## cooperite (PtS), uniaxial strain ε = -1.5% along [100]
BEEF-vdW results
volume: 19.1 A^3/atom
lab value: unstrained PtS (P42/mmc): volume 18.36 Å³/atom (diffraction)

## BaPb3O4 (I4mm), uniaxial strain ε = +1.5% along [100]
SevenNet-0 (machine-learned potential) results
strain energy: 1.226 meV atom⁻¹
uniaxial stress σ (positive in tension): 1.230 GPa

## Tl3VSeS3 (R3m)
r²SCAN results
formation enthalpy: -0.73 eV per atom

## TaPtAl (I4mm)
HSE06 results
volume: 15.4 A^3/atom

## InB3P2Sb2 (P-4m2)
HSE06 results
theoretical band-gap energy: 0.53 eV

## La2PdPtIn2Ga4 (C222)
r²SCAN results
density of states within about 0.4 eV of the Fermi energy: 0.440 states/eV per atom
highest Γ-point phonon frequency of the simulation cell: 235.7 cm⁻¹
mixing energy relative to LaPdInGa2 and LaPtInGa2 in the I-4m2 structure: -0.832 meV atom⁻¹

## Be3HgS2Se2 (Fmm2)
optPBE-vdW results
electron band mass: 0.25 m0

## ScHf2N3 (Immm)
rSCAN results
density of states within about 0.2 eV of the Fermi energy: 0.242 states/eV per atom